Within vdW-DF-cx, Ti4PtNi3Si4 (space group Pm) is found to have a calculated band gap of 0.00 eV.
Within r2SCAN+rVV10, ordered GaTe0.25Se0.25S0.5 (space group P3m1) is found to have a calculated minimum direct energy gap of 0.713 eV.
ZrSiC2 (space group P3m1) was studied in MACE-MPA-0 (machine-learned potential), where its heat of formation equals 0.04 eV atom⁻¹.
Within PBE+D3(BJ), LaOBiS2 (space group P4/nmm) (uniaxially strained by -0.75% along [110]) is found to have a lowest zone-centre optic mode frequency (negative when imaginary) of -27.73 cm⁻¹.
Within PBEsol, Cu2SeTe (space group P-6m2) (+0.8% uniaxial strain along [0001]) is found to have an avg. transverse strain εT of -0.290 %.
Within PBE+U, LiBa2Fe3O6 (space group Fmmm) is found to have a heat of formation of -2.06 eV atom⁻¹.
CsPbI2Br (space group Pmmm) (Pmmm prior to relaxation) was studied in revPBE+D3(BJ), where its heat of formation equals -1.61 eV atom⁻¹.
Within SCAN, ordered Zr0.25Ti0.75Si (space group Pm) (remark: doubtful: it includes the strain energy of another functional's geometry) is found to have a heat of formation of -0.80 eV atom⁻¹.
SrLa2TiO6 (space group R32) was studied in AM05, where its mean atomic volume equals 17.2 Å3/atom.
Within r2SCAN, a sheet of Cr2F3Cl3 (remark: doubtful) is found to have an electron affinity (EA) of 5.30 eV.
CaF2-type PtGa2 was studied in PET-MAD-S 1.6 (machine-learned potential), where its B0 equals 109 GPa.
Within SCAN, Mg10AlBi (space group C2) (remark: doubtful: it includes the strain energy of another functional's geometry) is found to have a heat of formation of -0.02 eV atom⁻¹.
La2NiAlO6 (space group P4/mmm) was studied in PBE (remark: doubtful: it includes the strain energy of another functional's geometry), where its heat of formation equals -2.77 eV atom⁻¹.
SrInVO4 (space group I4mm) (at a pressure of 5 GPa) was studied in r2SCAN (remark: doubtful: the cells may be in different spin or electronic states, so their differences needn't come from the stated change), where its lattice constant a equals 3.763 Å, its lattice parameter c equals 12.46 Å, its volumetric mass density equals 5.972 g/cm³, its average nearest-neighbor distance equals 2.048 Å, its minimum first-shell coordination distance d_min of In equals 2.370 Å and its longest In–neighbour distance in the first coordination sphere equals 2.703 Å.
Pb3Sn (space group C2/m) was studied in PBEsol, where its density of states at the Fermi energy equals 0.516 states/eV per atom.
Within r2SCAN, Na2CdSiO4 (space group C2221) is found to have a lattice constant a of 7.815 Å, a lattice parameter b of 8.187 Å, a lattice parameter c of 7.063 Å, a volumetric mass density of 3.682 g/cm³ and an average nearest-neighbor distance of 1.864 Å.
Within CHGNet 0.3.0 (machine-learned potential), yavapaiite-type BaGeP2O8 (uniaxially strained by -1% along [100]) is found to have a strain energy per atom of 0.292 meV/atom and a uniaxial normal stress (compression negative) of -0.697 GPa.
A sheet of Bi5SbTe9 was studied in HSEsol, where its calculated minimum direct energy gap equals 1.546 eV.
Within r2SCAN, ordered TiGe0.25Si1.75 (space group C2) (uniaxially strained by +3% along [001]) is found to have a lattice constant a of 8.502 Å, a lattice parameter b of 8.279 Å, a lattice parameter c of 4.954 Å, a volumetric mass density of 4.388 g/cm³, an average nearest-neighbor distance of 2.537 Å and a minimum first-shell coordination distance d_min of Si of 2.504 Å.
La2CoNi7Zn2 (space group P-6m2) (+2% biaxial strain in the (0001) plane) was studied in PBEsol, where its lattice constant a equals 5.137 Å, its lattice parameter c equals 7.674 Å, its volumetric mass density equals 8.316 g/cm³, its average nearest-neighbor distance equals 2.500 Å, its minimum first-shell coordination distance d_min of Zn equals 2.439 Å and its longest Zn–neighbour distance in the first coordination sphere equals 2.456 Å.
CdTiPAs (space group R3m) (+1% isotropic strain within the (0001) plane) was studied in r2SCAN, where its calculated minimum direct energy gap equals 1.270 eV.
Within PET-MAD-S 1.6 (machine-learned potential), Al7As2Sb5 (space group R3m) is found to have a B0 of 55 GPa.
Ba3ZrTi2O9 (space group P-3m1) (+1.5% shear strain between [0001] and [1-100]) was studied in PBEsol, where its average nearest-neighbor distance equals 2.153 Å, its minimum first-shell coordination distance d_min of Ba equals 2.821 Å and its longest Ba–neighbour distance in the first coordination sphere equals 2.921 Å.
CuS (space group P42/mmc) (at a pressure of 5 GPa) was studied in LDA, where its density of states N(E) averaged over approximately EF ± 0.2 eV equals 0.345 states/eV per atom and its ⟨vF⟩ equals 6.924 10⁵ m/s.
theta-Al2O3 (+1.5% isotropic strain within the (001) plane) was studied in PBE, where its lattice constant a equals 12.11 Å, its lattice parameter b equals 2.984 Å, its lattice parameter c equals 5.634 Å, its volumetric mass density equals 3.433 g/cm³, its average nearest-neighbor distance equals 1.809 Å and its minimum first-shell coordination distance d_min of Al equals 1.772 Å. Experimentally, Al2O3 (C2/m) has a = 11.86, c = 5.63 Å (powder, X-ray diffraction, on the paper's own axes). Experimentally, unstrained Al2O3 (θ, monoclinic, C2/m) has a density of 3.56 g/cm³.
LiFeS2 (space group P-3m1) ([0001], [1-100] shear strain component = +1.8%) was studied in PBE, where its magnetization M equals 0.25 μB/atom.
NaTaS3 (space group Cc) (at 2 GPa) was studied in r2SCAN, where its calculated minimum direct energy gap equals 0.401 eV.
Within PBEsol, GaAl3N4 (space group Cm) (+1% biaxial strain in the (001) plane, other dimensions held) is found to have a me* of 0.26 mₑ.
NaAgCl2 (space group P4/mmm) was studied in PET-MAD-S 1.6 (machine-learned potential), where its mean atomic volume equals 21.8 Å3/atom.
Within r2SCAN, Ti2PtPdSi2 (space group Pmn21) (+2% isotropic strain within the (100) plane) is found to have a lattice constant a of 3.712 Å, a lattice parameter b of 6.471 Å, a lattice parameter c of 7.514 Å, a volumetric mass density of 8.343 g/cm³, an average nearest-neighbor distance of 2.499 Å and a minimum first-shell coordination distance d_min of Si of 2.424 Å.
ordered In0.5Ga0.5YN2 (space group Pm) was studied in LDA, where its mean atomic volume equals 15.2 Å3/atom.
AlB2-type ScB2 was studied in r2SCAN, where its mean atomic volume equals 10.0 Å3/atom. In experiments on it, the volume is 10.08 Å³/atom (diffraction).